{"formula": "ZrRuTe", "sg": "F-43m", "xc": "an optimally tuned hybrid with spin-orbit coupling", "calculated bandgap energy [eV]": 1.3}
{"formula": "HfTiPd6", "sg": "P63/mmc", "xc": "r2SCAN meta-GGA", "calculated bandgap energy [eV]": 0.0}
{"formula": "BaSrPb2O6", "sg": "Pmn21", "xc": "HSE06 hybrid DFT", "calculated bandgap energy [eV]": 1.0}
{"formula": "CdSb2O6", "sg": "P-31m", "observed": "optical gap = 3.48 eV (at an unstated temperature, from a diffuse-reflectance Tauc plot, on a powder)", "xc": "r2SCAN+rVV10", "calculated bandgap energy [eV]": 2.4}
{"formula": "Sr7Si21N32", "sg": "Cm", "xc": "HSE06 hybrid DFT", "calculated bandgap energy [eV]": 3.6}
{"formula": "CsMg4B3N6", "sg": "C2/m", "xc": "r2SCAN meta-GGA", "calculated bandgap energy [eV]": 1.7}
{"formula": "calcium tin osmium oxide Ca15Sn16OsO48", "sg": "R3", "xc": "B3LYP", "calculated bandgap energy [eV]": 1.9}
{"formula": "platinum rhodium selenide Pt3Rh6Se16", "sg": "P3m1", "xc": "r2SCAN+rVV10", "calculated bandgap energy [eV]": 0.0}